Simulation summary

HfSn2Te6 (P-3m1), -1% biaxial strain in the (0001) plane by BEEF-vdW => electronic DOS in a window of about ±0.2 eV centered on the Fermi energy 0.360 states/eV per atom, E_strained − E_unstrained 1.749 meV per atom, half-trace of the in-plane stress tensor (compression negative) -0.735 GPa
tetragonal YOs2Al2B (P4/mmm) by PET-OMat-S (machine-learned potential) => frequency of the lowest Γ-point optical mode (negative values denote imaginary frequencies) 76.19 cm-1
orthorhombic Cu2MnZrTe4 (Fmm2) by SevenNet-0 (machine-learned potential) => bulk modulus B0 47 GPa
ZrAuAl (P-6m2) by rev-vdW-DF2 => volume 18 Å³/atom
rhombohedral ordered Mg0.8Zn0.2S0.6Se0.4 (R3m), under biaxial strain of +0.5% in the (0001) plane by r2SCAN => E_strained − E_unstrained 0.406 meV per atom, half-trace of the in-plane stress tensor (compression negative) 0.553 GPa
MoPt2Ag (P4/mmm) by LDA => formation energy from the elements -0.3 eV per atom
monoclinic AgHfVO5 (C2/c) by PBEsol => formation energy from the elements -2.4 eV per atom
IrO2 (P42/mnm), -1% uniaxial strain along [100] by HSE06 => volume 10 Å³/atom; vs experimental value: unstrained IrO2 (P42/mnm): volume 10.68 Å³/atom (diffraction)
SrVF6 (R-3m), +1% biaxial strain in the (11-20) plane by r²SCANh => volume 13 Å³/atom
trigonal In3P2N (P3m1) by r2SCAN => volumetric mass density 5.245 g/cm³, average nearest-neighbor distance ⟨dNN⟩ 2.361 angstrom, a 3.963 angstrom, lattice constant c 9.784 angstrom, N-site bond length averaged over the 4 nearest neighbours 2.309 angstrom
rhombohedral YCa2SbO6 (R3) by r²SCAN+D3(BJ) => frequency of the lowest Γ-point optical mode (negative values denote imaginary frequencies) 159.9 cm-1, direction-averaged optical dielectric constant 3.641, direction-averaged n(0) 1.908, signed birefringence (nε − nω) -0.028
trigonal KNaTiF6 (P312), under biaxial strain of +2% in the (10-10) plane by r2SCAN => frequency of the lowest Γ-point optical mode (negative values denote imaginary frequencies) 60.05 cm-1, direction-averaged optical dielectric constant 1.945, direction-averaged n(0) 1.395